Calculated properties

PBEsol gives ScAu₂O₄ (I4₁/a, #88) a formation enthalpy of -1.26 eV atom⁻¹.
LDA+SOC gives ReCo₃ (P6₃/mmc, #194) (constrained to the ReIr₃ lattice) a largest local spin magnetic moment μ_spin of 0.664 μ_B and a largest magnitude of the atomic orbital moment μL of 0.060 μ_B.
r²SCAN+rVV10 gives FePt₃ (I4/mmm, #139) (-0.75% biaxial strain parallel to (001)) a magnetic moment of 1.06 Bohr magnetons per atom. As measured, unstrained FePt3 (disordered fcc, Fm-3m) has a saturation moment per atom of 1 μB (disordered by cold working, low temperature).
HSE06 predicts that Au₃PSe₄ (Pmn2₁, #31) has a calculated Eg (direct) of 1.436 eV and a hole effective mass mh* harmonically averaged over directions of 0.671 mₑ.
MACE-MPA-0 (machine-learned potential) gives ReNiZn₄Cd₂ (P4/mmm, #123) a G_Hill of 40.79 GPa, an aggregate Young's modulus Y (VRH) of 109.5 GPa, an elastic tensor component C11 of 182.6 GPa, an elastic tensor component C12 of 71.47 GPa, an elastic tensor component C13 of 104.4 GPa and an elastic tensor component C33 of 123.0 GPa.
r2SCAN gives MgTe (R3m) a G_Hill of 13.39 GPa, an aggregate Young's modulus Y (VRH) of 35.88 GPa, an elastic tensor component C11 of 56.90 GPa, an elastic tensor component C12 of 30.30 GPa and an elastic tensor component C13 of 25.04 GPa.
SCAN0 predicts that AlGaS₂Te (Pmm2, #25) (sheared by +3% between the [100] and [001] axes) has a calculated band-gap energy of 4.07 eV.
r2SCAN predicts that HfTi2N3 (C2/m) (+0.5% biaxial strain in the (010) plane) has a lattice parameter along the a axis of 9.763 Å, a b-axis lattice constant of 4.339 Å, a cell length c of 6.191 Å, a mass density of 8.432 g/cm³, an average nearest-neighbor distance of 2.124 Å and a shortest center-to-vertex distance in the Ti coordination polyhedron of 2.077 Å.
HSE06 predicts that rhombohedral BaBiO3 (R-3) (+1.2% shear strain between [0001] and [11-20]) (remark: doubtful: the cells may differ in a second way, such as a distortion that only some of them made, so their differences needn't come from the stated change) has a calculated Eg (direct) of 2.017 eV and an E_strain of -0.237 meV atom⁻¹.
LDA gives MgRh6Pt (C2/m) a calculated band-gap energy of 0.00 eV.
PET-OMat-S (machine-learned potential) predicts that PtPd₂Ni₆ (C2/m, #12) has a volume per atom of 12.5 Å³/atom.
LDA predicts that MgCdZn₂O₄ (P3m1, #156) has a volume per atom of 12.6 Å³/atom.
HSE06 predicts that TiIrO₄ (Cmmm, #65) has a mean density of states in a window of roughly ±0.4 eV centred on EF of 0.256 states/eV per atom.
PBEsol gives UAuSb₂ (P4/nmm, #129) a lattice parameter along the a axis of 4.346 Å, a cell length c of 9.644 Å, a mass density of 12.37 g/cm³, an average nearest-neighbor distance of 2.996 Å, a shortest center-to-vertex distance in the U coordination polyhedron of 3.115 Å and a longest U–neighbour distance in the first coordination sphere of 3.255 Å. In experiments on it, a = 4.375, c = 9.831 Å.
Hartree-Fock gives Cu₂GaAlSe₄ (Ama2, #40) (remark: doubtful: it includes the strain energy of another functional's geometry) an E − E(I-42m ordering) of 47.98 meV atom⁻¹.
HSE06+D3 gives C₁₄H₈O₂ (P2₁/c, #14) (at a pressure of 0.5 GPa) a conduction-band effective mass of 2.73 mₑ.
r2SCAN predicts that Rh₂Ga₂Sn (P-3m1, #164) has a volume per atom of 16.9 Å³/atom.
r2SCAN gives TaZn7 (Fm-3m) (+3% uniaxial strain along [111], other dimensions held) a mean density of states in a window of roughly ±0.2 eV centred on EF of 0.261 states/eV per atom and a uniaxial stress (tension positive) of 5.108 GPa.
PBEsol gives Sr2IrPtO6 (P-3m1) a mean density of states in a window of roughly ±0.2 eV centred on EF of 0.715 states/eV per atom.
LDA predicts that Hf₄O₄TeS₃ (I4mm, #107) has a calculated band-gap energy of 1.23 eV.
r2SCAN predicts that LiHg₂TlTe₄ (I-42m, #121) (remark: without LO-TO splitting) has a maximum zone-center phonon frequency (no LO-TO splitting) of 318 cm-1.
HSE06 gives Cu2Al4AsPSe4 (C222) a calculated Eg (direct) of 1.946 eV.
MACE-MPA-0 (machine-learned potential) predicts that RuNiCo₆ (Pmm2, #25) has a volume per atom of 11.3 Å³/atom.
PBEsol predicts that Zr4TaGe3 (I4/mcm) has a calculated band-gap energy of 0.00 eV.